Simulation summary

cubic TiRuFeGe (F-43m)
functional: HSE06
formation energy: -0.52 eV per atom

rhombohedral BaTaN2 (R-3m)
functional: PET-OMat-S (machine-learned potential)
formation energy: -0.89 eV per atom

cubic La2Zr2O7 (Fd-3m)
functional: r2SCAN
formation energy: -3.80 eV per atom
measured: formation enthalpy -4102 kJ/mol (powder, 298 K, high-temperature oxide melt drop solution calorimetry)

monoclinic ordered BeZnS0.5Te1.5 (Pm)
functional: PBEsol
formation energy: -0.46 eV per atom

monoclinic TaSi4C3Ge2 (Cm)
functional: HSE06
formation energy: 0.28 eV per atom

cubic IrSn2 (Fm-3m)
functional: MACE-MPA-0 (machine-learned potential)
formation energy: -0.29 eV per atom

rhombohedral Sc2GeTe (R3m)
functional: LDA
formation energy: -1.04 eV per atom

triclinic ordered LiIn0.5Al0.5Se1.5S0.5 (P1)
functional: PBEsol
formation energy: -0.99 eV per atom

triclinic AgZnInSeS2 (P1)
functional: PBEsol
remark: doubtful: it relaxed to a cell whose proportions differ from the given one's by over 8%
formation energy: -0.51 eV per atom

tetragonal AgCuHgSiSe4 (I-4)
functional: HSE06
formation energy: -0.39 eV per atom

Al4HfZrN4 (P2/m)
functional: RPA@r2SCAN
formation energy: -1.04 eV per atom

rhombohedral ScAgSSe (R3m)
functional: r2SCAN
formation energy: -1.37 eV per atom

rhombohedral ordered Mg0.5Zn0.5Se (R3m)
functional: PBEsol
formation energy: -0.92 eV per atom

cubic ordered Hf0.75Ti0.25RhAs (P-43m)
functional: SOGGA11
formation energy: -1.17 eV per atom

CaScTaIr2 (I-4m2)
functional: HSE06
formation energy: -0.69 eV per atom

tetragonal BaPt2Au4 (I4/mmm)
functional: vdW-DF-cx
formation energy: -0.34 eV per atom